Simulation summary

HSE gives KP₃ (P1) a calculated band gap of 2.48 eV.

r2SCANh gives AlBO₃ (P2₁/c) a volume of 7.7 Å³ per atom. Measurements on AlBO3 (R-3c) find a volume of 7.91 Å³/atom (diffraction).

r2SCAN+rVV10 predicts that Li₇N₂H (R3̄m) has a density of 1.22 g/cm³, an energy above competing phases of 36 meV/atom and a cohesive energy of 2.76 eV/atom.

r2SCANh gives Rb₄NaLu₃Ta₂O₁₂ (P2) a volume of 16.7 Å³ per atom.